Calculated properties

Calculations on the (101) facet of zirconium oxide (P4_2/nmc) (5.9 Å film) with LDA yield a VBM depth below vacuum of 6.75 eV.
Calculations on the (10-10) facet of 4H-carborundum (P6_3mc) (5.3 Å film, hydrogen-capped) with RPBE+D3 yield a VBM depth below vacuum of 5.05 eV.
With HSE06@PBE, we obtain for the (001) facet of Sr2PdO3 (Immm) (19.1 Å film) a VBM depth below vacuum of 4.03 eV.
Calculations on a (110) slab of SrCa2F6 (about 10 Å thick ({111} on the underlying cubic axes), with H for the outermost F) with GGA-PBE yield a VBM depth below vacuum of 5.79 eV.
With r²SCAN, we obtain for the (010) surface of SnGeSb2Te5 (Cm) (6.2 Å film) a VBM depth below vacuum of 4.64 eV.
Calculations on the (11-20) facet of ordered Ge0.75Si0.25 (R3m) (9.9 Å film, hydrogen-capped) with GGA-PBE yield a VBM depth below vacuum of 4.30 eV.
With GGA-PBE, we obtain for the (11-20) facet of B2NP (R3m) (8.7 Å film) a VBM depth below vacuum of 4.85 eV.
Calculations on the (010) facet of Ba2Sn (Pnma) (5.5 Å film) with GGA-PBEsol yield a VBM depth below vacuum of 2.10 eV.
With r²SCAN+rVV10, we obtain for a sheet of HfZrS4 (C2/m) (1 layer) a VBM depth below vacuum of 6.76 eV.
With GGA-PBE, we obtain for the (110) surface of NbN (I41md) (7.1 Å film) a VBM depth below vacuum of 2.74 eV.
With HSE06@PBE, we obtain for the (11-20) facet of Pb3SSeTe (P3m1) (10.9 Å film) a VBM depth below vacuum of 4.83 eV.
With GGA-PBE, we obtain for the (11-20) facet of ordered Mg0.5Zn0.5Se (P3m1) (8.3 Å film) a VBM depth below vacuum of 6.04 eV.
Calculations on the (110) facet of zinc-blende Sn0.5Ge0.5 (11.0 Å film, hydrogen-capped) with AM05 yield a VBM depth below vacuum of 4.33 eV.
Calculations on the (11-20) facet of CaBe2CS (P3m1) (3.4 Å film) with GGA-PBEsol yield a VBM depth below vacuum of 2.91 eV.
With HSE06+D3(BJ)-ATM, we obtain for a sheet of W3Te2Se4 a VBM depth below vacuum of 5.20 eV.
Calculations on an atomically thin sheet of zinc gallium sulfide (R-3m) (2 layers) with r²SCAN+D3(BJ) yield a VBM depth below vacuum of 5.48 eV.
Calculations on the (010) facet of ordered Sc0.5Al0.5N (C2/m) (7.6 Å film) with BLYP yield a VBM depth below vacuum of 3.31 eV.
Calculations on the (100) facet of AlGa2N3 (Imm2) (4.7 Å film) with PBE+D3(BJ) yield a VBM depth below vacuum of 5.32 eV.
With LDA, we obtain for the (001) surface of SiGe (Pmma) (5.5 Å film, hydrogen-capped) a VBM depth below vacuum of 5.25 eV.
Calculations on an atomically thin sheet of Mg4H2O5 (P-3m1) (1 layer) with r²SCAN+rVV10 yield a VBM depth below vacuum of 3.89 eV.
Calculations on an atomically thin sheet of ordered GaSe0.5S0.5 (P3m1) (1 layer) with HSE06@PBE (remark: doubtful) yield a VBM depth below vacuum of 6.42 eV.
Calculations on the (11-20) facet of lanthanum oxyselenide (P-3m1) (8.1 Å film) with HSE06@PBE yield a VBM depth below vacuum of 4.71 eV.
With PBE+D3(BJ), we obtain for a sheet of LiOH (P4/nmm) (1 layer) a VBM depth below vacuum of 5.12 eV.
Calculations on the (11-20) facet of GaAlNAs (R3m) (3.6 Å film) with GGA-PBEsol yield a VBM depth below vacuum of 5.66 eV.
With GGA-PBE, we obtain for the (010) facet of ordered GaAs0.6Sb0.4 (Cm) (4.2 Å film) a VBM depth below vacuum of 5.06 eV.
Calculations on the (110) facet of zinc-blende aluminium phosphide (F-43m) (11.7 Å film) with GGA-PBE yield a VBM depth below vacuum of 5.73 eV.
With PBE+D3(BJ), we obtain for an atomically thin sheet of BiAsSe2Te (R3m) (2 layers) (remark: doubtful) a VBM depth below vacuum of 5.46 eV.
With r²SCAN, we obtain for the (001) facet of high-temperature clinoenstatite (magnesium metasilicate) (C2/c) (7.4 Å film) a VBM depth below vacuum of 6.17 eV.
With HSE06@PBE, we obtain for the (10-10) facet of Ga3AlIn2N6 (P31m) (9.9 Å film) a VBM depth below vacuum of 6.25 eV.
With HSE06@PBE, we obtain for the (11-20) facet of ordered Mg0.5Zn0.5O (P3m1) (8.2 Å film) a VBM depth below vacuum of 7.23 eV.
With GGA-PBEsol, we obtain for the (001) facet of CsGaS2-mC16 (5.5 Å film) a VBM depth below vacuum of 4.71 eV.
With LDA, we obtain for an atomically thin sheet of 3R-molybdenum(IV) sulfide (R3m) (1 layer) a VBM depth below vacuum of 6.16 eV. In experiments on MoS2 (2H monolayer, P63/mmc), the ionisation energy is 6.02 eV (monolayer, UPS).